First-principles data

Mo2GaC in R3m, no. 160, (11-20) face, 7.5 Å thick film | HSE12 | computed band gap Eg 0.00 eV [observed: bulk Mo2GaC (MAX phase): band gap = 0 eV (a metal, no gap)]
C54 RuAl2, (001) face, 8.8 Å thick film | DFT-PBEsol | computed band gap Eg 0.00 eV [observed: bulk RuAl2 (Fddd): band gap = 0.3 eV (polycrystal, 95% dense, Arrhenius fit of resistivity above 500 K)]
Ag2HgGeTe2S2 in C2, no. 5 | rSCAN | computed band gap Eg 0.57 eV
hexagonal cesium vanadium trichloride, (11-20) face, 10.8 Å thick film | DFT-HSE06 (remark: not the ground state) | computed band gap Eg 2.73 eV
calcium zirconate (CaZrO3) in Cmcm, no. 63 | DFT-HSE06 | computed band gap Eg 4.63 eV
ZrV2WC2 in Pmma, no. 51 | r2SCAN+SOC | computed band gap Eg 0.00 eV
NbCu2 in P63/mmc, no. 194, (10-10) face, 12.5 Å thick film | BEEF-vdW | computed band gap Eg 0.00 eV
Sc2PBi in P63/mmc, no. 194, (11-20) face, 9.4 Å thick film | DFT-HSE06 | computed band gap Eg 0.00 eV
SrIn2Bi, (100)-oriented slab, ~10 Å thick, indexed on the ordered crystal's axes, outermost In replaced by Tl | DFT-HSE06 | computed band gap Eg 0.00 eV
TiNi2Sn in Fm-3m, (110) surface, 8.5 Å film | DFT-HSE06 | computed band gap Eg 0.00 eV [observed: bulk TiNi2Sn (Heusler, Fm-3m): band gap = 0 eV (a metal, no gap)]
Zr2Ti3N5 in Immm, no. 71, (010) face, 6.6 Å thick film | DFT-HSE06 | computed band gap Eg 0.00 eV
HfNbMnCo in F-43m, (110) surface, 6.5 Å film | PBEsol+DMFT | computed band gap Eg 0.00 eV